Cu-Pt-Sn compound CuPtSn8 [C222, orthorhombic]
functional: DFT-HSE06
calculated band gap: 0.00 eV

rubidium mercury phosphide (RbHgP) [P4/nmm, tetragonal]
functional: DFT (LDA)
calculated band gap: 0.00 eV

LuScGe2O7 [C2], on the lattice of LaScGe2O7
functional: optB88-vdW
calculated band gap: 3.69 eV

w-BN [P63mc]
functional: DFT-HSE06
calculated band gap: 6.53 eV
measured: BN (phase not stated): band gap 6.0 eV

AlP (aluminum monophosphide) [P42/mnm, tetragonal], [001] axis strained uniaxially by +3%
functional: evGW@r2SCAN
calculated band gap: 2.37 eV
measured: unstrained AlP (zincblende, F-43m): band gap 2.45 eV (298 K, indirect)

scandium molybdenum nitride (ScMoN3) [Cmcm, orthorhombic]
functional: DFT-HSE06
calculated band gap: 1.25 eV

CaB2HfO6 [R-3c, rhombohedral], under biaxial strain of -3.6% in the (0001) plane, other dimensions fixed
functional: DFT-HSE06
calculated band gap: 7.03 eV

Ga4NAs2Sb [I-42m]
functional: B1WC
calculated band gap: 1.21 eV

B2AsBi [P-4m2, tetragonal], in the unit cell of B2AsSb
functional: DFT-HSE06
calculated band gap: 0.89 eV

HAlO2 [R3m, rhombohedral]
functional: GLLB-SC
calculated band gap: 9.66 eV

Ga3AsN2 [Cmc21, orthorhombic]
functional: DFT-HSE06
calculated band gap: 2.32 eV

Nb5Zn [P-62m], on the lattice of Zr5Zn
functional: DFT-HSE06
calculated band gap: 0.00 eV

W2IrNi [Pmm2]
functional: MS-B86bl
calculated band gap: 0.00 eV

InSb (indium monoantimonide) [I4/m, tetragonal], in the unit cell of InBi
functional: HISS
calculated band gap: 0.00 eV
measured: unstrained InSb (ZnS type, F-43m): band gap 0.17 eV (298 K)

Ta3N5 [Cmcm], +0.75% biaxial strain in the (010) plane
functional: HISS+SOC
calculated band gap: 2.76 eV

Cu2GeSSe2 [Cmc21, orthorhombic], +2.4% isotropic strain within the (010) plane
functional: DFT-HSE06
calculated band gap: 0.91 eV

calcium zinc oxide (CaZn7O8) [P3m1, trigonal]
functional: DFT-HSE06
calculated band gap: 2.82 eV

calcium gold arsenide (CaAuAs) [P-62m, hexagonal]
functional: DFT-HSE06
calculated band gap: 0.00 eV

TiO2(B) [C2/m], +2.25% shear strain between [001] and [010]
functional: HISS
calculated band gap: 5.14 eV
measured: TiO2 (TiO2 (B), C2/m): band gap 3.0 eV (n-type)

K2HfF4BrCl [Cm], at 6 GPa
functional: BLYP
calculated band gap: 4.82 eV

MgTeO4 [I-4, tetragonal], in the unit cell of MgSeO4
functional: DFT-PBEsol
calculated band gap: 2.99 eV

3R-MoTe2 [R3m]
functional: rev-vdW-DF2
calculated band gap: 0.69 eV
measured: MoTe2 (P63/mmc): band gap 1.0 eV (indirect, bulk)

hafnium zirconium vanadium nitride (HfZrVN2) [R3m, rhombohedral]
functional: DFT-r2SCAN
calculated band gap: 0.00 eV

NaCuGaBO4 [I-4, tetragonal], in the unit cell of CuAgGaBO4
functional: DFT-HSE06
calculated band gap: 2.36 eV

NbO (niobium(II) oxide) [Pm-3m, cubic], +3% isotropic strain within the (110) plane
functional: SOGGA11
calculated band gap: 0.00 eV
measured: unstrained NbO (Pm-3m): band gap 0 eV (a metal, no gap)

Ti-Ir-Rh-In compound TiIrRhIn [I-4m2, tetragonal], +1% isotropic strain within the (001) plane
functional: DFT-r2SCAN
calculated band gap: 0.00 eV

yttrium silver silicide (YAgSi) [P63mc, hexagonal]
functional: HSEsol
calculated band gap: 0.00 eV

NaCl-type barium monotelluride
functional: GW (G0W0@PBE)
calculated band gap: 2.52 eV

vacancy-ordered double perovskite cesium hexabromohafnate [Fm-3m, cubic]
functional: DFT-HSE06
calculated band gap: 4.50 eV

rutile GeO2 [P42/mnm]
functional: DD-r2SCANH
calculated band gap: 4.70 eV
measured: band gap 4.68 eV (rutile, 10 K, optical absorption)

In2Al2SbAs3 [Cm, monoclinic]
functional: HSEsol+SOC
calculated band gap: 0.98 eV

rutile-type ruthenia, [100] axis strained uniaxially by +0.5%
functional: optB86b-vdW
calculated band gap: 0.00 eV
measured: unstrained RuO2 (P42/mnm): band gap 0 eV (a metal, no gap)